compound  symmetry  case  theory  remark  result  experimental value
Zn<sub>2</sub>CoTeO<sub>6</sub>  C2/c  -  r²SCAN+U  -  MFP above which phonons contribute half of κ<sub>L</sub> at 300 K from the Boltzmann transport equation with r²SCAN+U 115.5 nm; four-phonon scattering fraction for heat-carrying modes at 300 K from the Boltzmann transport equation with r2SCAN+U 5.2 %  -
Nb<sub>13</sub>In<sub>3</sub>  Amm2  (011) slab  r2SCAN  -  specific surface energy 1.67 J/m²  -
Sc<sub>6</sub>ZnTe<sub>2</sub>  P-62m  -  LDA  -  modulus of rigidity 50 GPa; Young's modulus 126 GPa  -
Li<sub>2</sub>SnSiS<sub>4</sub>  I-42m  -  r²SCANh  without LO-TO splitting  ω<sub>max</sub>(Γ) 519 cm-1  -
Mg<sub>2</sub>HgZn<sub>2</sub>Se<sub>5</sub>  I-4m2  -  r2SCAN  -  r2SCAN Boltzmann-transport lattice thermal conductivity κ<sub>l</sub> along the best-conducting direction at 300 K 3.39 W m-1 K-1  -
half-Heusler NdPdBi  -  -  r²SCAN+rVV10  -  mean atomic volume 26.0 Å³/atom  -
La<sub>6</sub>CoPb<sub>2</sub>  Fm-3m  -  r2SCAN  -  enthalpy of formation -0.47 eV per atom  -
Ta3NbC4  Cmmm  -  r2SCAN  -  enthalpy of formation -0.68 eV per atom  -
Lu3Sb2Se  Immm  -  r2SCAN  -  net spin moment 0.00 μ_B/atom  -
Y<sub>3</sub>Pd<sub>2</sub>  R-3  (11-20) slab  r²SCAN+rVV10  -  work function 3.02 eV  -
Ca4ZnO5  I4/m  (130) surface  r2SCAN  -  specific surface energy 0.73 J/m²  -
Al<sub>4</sub>SnO<sub>8</sub>  C2/m  temperature: 300, mass of: Al, mass: 114.8  Boltzmann equation in the hybrid HSE06, with Al's mass set to 114.8  -  average lattice thermal conductivity at 300 K from the Boltzmann transport equation (HSE06, mass of one element changed) 16.46 W m-1 K-1; lattice thermal conductivity along the most conductive direction at 300 K from the Boltzmann transport equation (HSE06, atomic mass of one element changed) 23.97 W m-1 K-1; phonon thermal conductivity κ<sub>ph</sub> in the lowest-κ direction at 300 K, from the Boltzmann equation with the HSE06 hybrid functional and a modified mass for one element 10.54 W m-1 K-1; HSE06 BTE anisotropy factor of κ<sub>lat</sub> (max/min over directions) at T = 300 K with the mass of one atomic species changed 2.27; directionally averaged lattice thermal conductivity of the isotopically pure crystal at 300 K from the Boltzmann transport equation using HSE06, with an altered atomic mass for one element 16.57 W m-1 K-1; HSE06-BTE average phonon linewidth normalized by frequency at 300 K with mass substitution on one element 1.12 %  -
In<sub>4</sub>Se<sub>3</sub>  Pnnm  temperature: 300, bands: hse06, carriers: holes, doping: 19  AMSET without the carriers' screening of phonons (r²SCAN's bands fitted to HSE06's, with spin-orbit coupling)  -  μ<sub>p</sub> at 300 K from AMSET 106 cm² V⁻¹ s⁻¹; AMSET hole mobility along the second-best axis at 300 K 56 cm² V⁻¹ s⁻¹; fraction of hole scattering due to polar phonons in the pure crystal at 300 K 96 %; Fröhlich scattering rate for holes in the pristine material at 300 K 60.8 per ps; hole drift mobility μ computed using AMSET at a carrier density of 10¹⁹ cm⁻³ and 300 K 88 cm² V⁻¹ s⁻¹; hole conductivity σ<sub>p</sub> from AMSET (10¹⁹ holes/cm³, 300 K) 142 S/cm  -
orthorhombic NaTaO<sub>3</sub>  Pnma  -  HSE06  -  enthalpy of formation -2.74 eV per atom  formation enthalpy -1378 kJ/mol (orthorhombic perovskite, powder, 298 K, oxide melt solution calorimetry with thermochemical cycle)
MgSiAsP  I2<sub>1</sub>2<sub>1</sub>2<sub>1</sub>  -  r²SCAN+rVV10  without LO-TO splitting  ω<sub>max</sub>(Γ) 469 cm-1  -
Nb<sub>3</sub>Si<sub>2</sub>  P4/mbm  -  r2SCAN  -  ρ<sub>calc</sub> 7.01 g/cm^3; energy above the lowest-energy combination of other phases 16 meV atom⁻¹; E<sub>coh</sub> per atom 6.43 eV per atom; density of states at the Fermi energy 0.66 per eV per atom  -